First-principles data

When Mo₂Re₂H₃ (Pbam) is calculated with r²SCAN, the net magnetic moment is 0.00 μB/atom.

When ZnMnO₂ (P3m1) is calculated with r²SCAN, the formation energy is -1.75 eV/atom.

We ran r²SCAN on AlF3 (I4132) and found that its electronic permittivity by r2SCAN is 1.62.

We ran GGA-PBEsol on Cu₉Co₈Se₁₆ (I4̄2m) and found that its shear modulus is 18 GPa and its Young's modulus is 49 GPa.

When the (210) facet of FeCo₂Ga₄ (P4/mmm) is calculated with r²SCAN, the surface energy is 1.62 J/m2.

When AuInMoS₄ (P1̄) is calculated with r2SCAN+rVV10, the density is 5.81 g/cm³ and the cohesive energy is 4.20 eV/atom.

We ran r2SCAN+rVV10 on Ti₃As₄ (I4̄3d) and found that its formation energy is -0.72 eV/atom.

We ran QSGW on Cs2NaInBi2 (Ibam) and found that its calculated band gap is 1.12 eV.

When the (101̄7) facet of Ti₂W₂C₃ (R3̄m) is calculated with r²SCAN, the work function is 4.09 eV.

When Nb2PdSn2 (Pnma) is calculated with r²SCAN, the volume is 19.8 Å³/atom.

We ran r²SCAN on Mn₄GaGe (P2/m) and found that its density is 6.95 g/cm³, its energy above competing phases is 35 meV/atom, its cohesive energy is 3.43 eV/atom and its states at Fermi level is 0.56 per eV per atom.

When Cu₅GaO₄ (P2₁/c) is calculated with r²SCAN, the calculated least direct gap is 0.27 eV.

We ran r2SCAN+rVV10 on SnNbSe4 (P312) and found that its density is 5.72 g/cm³, its energy above competing phases is 29 meV/atom, its cohesive energy is 4.20 eV/atom and its states at Fermi level is 0.11 per eV per atom.

When szomolnokite (FeSO₄·H₂O) is calculated with r2SCAN+U, the formation energy is -1.48 eV/atom. When FeSO4·H2O (C2/c) is measured, the formation enthalpy is -1.4322 eV/atom (298 K).

When CaBiFeO₄ (Pca2₁) is calculated with r2SCAN+U, the density is 6.62 g/cm³ and the energy above competing phases is 52 meV/atom.

When SrMn₂SiAs (I4mm) is calculated with r²SCAN, the largest atomic moment is 3.61 μB, the magnetisation is 0.00 T, the size of the spin polarisation at Fermi level is 0.00 % and the lead of parallel spins over the best other order is -193 meV per magnetic atom.

We ran r²SCAN on GaHfN (Pma2) and found that its density is 10.28 g/cm³, its energy above competing phases is 82 meV/atom, its cohesive energy is 5.86 eV/atom and its states at Fermi level is 0.27 per eV per atom.

We ran r2SCAN+rVV10 on Cs₄CuGaTe₄ (I222) and found that its density is 4.70 g/cm³, its energy above competing phases is 21 meV/atom and its cohesive energy is 3.00 eV/atom.

When BaCo3N2 (P-3m1) (double counting: fixed, bands: pbesol, kelvin: 600) is calculated with PBEsol+DMFT at 600 K with a fixed double counting, paramagnetic, the paramagnet's gap by DMFT is 0.0 eV, the mass enhancement by DMFT is 2.19, the electronic heat capacity coefficient γ by DMFT, per formula unit is 91.6 mJ/(mol K²), the paramagnet's largest lasting local moment along one axis by DMFT is 0.80 μB and the largest instantaneous local moment along one axis by DMFT is 1.63 μB.

We ran the RPA on formation and cohesion (on r2SCAN's orbitals) on ZrReSi (P-62m) (remark: from hcp Zr) and found that its formation energy by the RPA is -0.78 eV per atom.

When the (202̄5) facet of LiBaLaTeO₆ (R3) is calculated with r2SCAN+rVV10, the surface energy is 1.12 J/m2.

We ran r²SCAN on the (310) facet of V₅Fe₁₀Ga₄Si (I4/m) and found that its surface energy is 2.40 J/m2.

When Mn₂CoAl (F4̄3m) is calculated with r²SCAN, the largest atomic moment is 3.37 μB, the magnetisation is 0.46 T, the size of the spin polarisation at Fermi level is 71 % and the lead of parallel spins over the best other order is -109 meV per magnetic atom. When Mn2CoAl (F-43m) is measured, the saturation moment per atom is 0.4875 μB (polycrystal, 5 K, SQUID).

We ran r²SCAN on Nb₂MnCoSi₂ (Pmc2₁) and found that its density is 7.14 g/cm³, its energy above competing phases is 25 meV/atom, its cohesive energy is 5.65 eV/atom and its states at Fermi level is 0.53 per eV per atom.